First-principles data

BiSc₂NaO₆ (R3), at p = 8 GPa by vdW-DF-cx → volume 12.2 Å³/atom
ZnHOF (R3m), starting from the R3m structure by SevenNet-0 (machine-learned potential) → volume 10.6 Å³/atom [lab value: ZnHOF (Pnma): volume = 9.38 Å³/atom (diffraction)]